Calculated properties

1. CaSnF₆ (P2₁/c, #14): HSE06 calculated Eg 7.90 eV
2. Zn₁₆IrP₇N₂₄ (Pm, #6): r²SCANh calculated Eg 1.63 eV
3. LaGeSe₄ (P2₁/m, #11): r²SCAN+D4 calculated Eg 0.00 eV
4. rocksalt magnesium selenide (Fm-3m, #225): DD-r²SCANH with spin-orbit coupling calculated Eg 3.27 eV; vs expt.: MgSe (zinc blende, F-43m): band gap 4.05 eV (300 K)
5. CaSi2S5 (I-42d): HSE06 calculated Eg 3.44 eV
6. NiPd4Pt2 (I4/mmm): r2SCAN calculated Eg 0.00 eV
7. stishovite (silica): HSE06 calculated Eg 7.77 eV; vs expt.: optical gap 8.75 eV (single crystal, 290 K, optical absorption threshold)
8. Mg3CH3Br5 (P31m): HSE06 calculated Eg 5.63 eV
9. Cs₂MgCl₄ (I4/mmm, #139): HSE06 calculated Eg 6.23 eV
10. zinc tin phosphide (Pmc2₁, #26): HSE06 calculated Eg 1.40 eV; vs expt.: ZnSnP2 (chalcopyrite, I-42d): band gap 1.45 eV
11. ZnIn₂GeN₄ (Pna2₁, #33): DD-RSH-CAM with spin-orbit coupling calculated Eg 1.70 eV
12. MgTiN₂ (R-3m, #166): HSE06 calculated Eg 1.31 eV
13. AgAu₂Sc₂InO₆ (C2/m, #12): G0W0 with spin-orbit coupling calculated Eg 2.84 eV
14. HfV(PO₄)₃ (R-3, #148): HSE06 calculated Eg 2.88 eV
15. hafnium selenite (Pa-3, #205): HSE06 calculated Eg 5.97 eV
16. TiAu2 (I4/mmm), no spin: r2SCAN calculated Eg 0.00 eV